DFT results

AgGaTe2 (I-42d) by r²SCAN0 => calculated Eg 2.14 eV [observed: band gap 1.36 eV]
MgHfF₆ (Fm3̄m) by HSE06 => calculated Eg 9.73 eV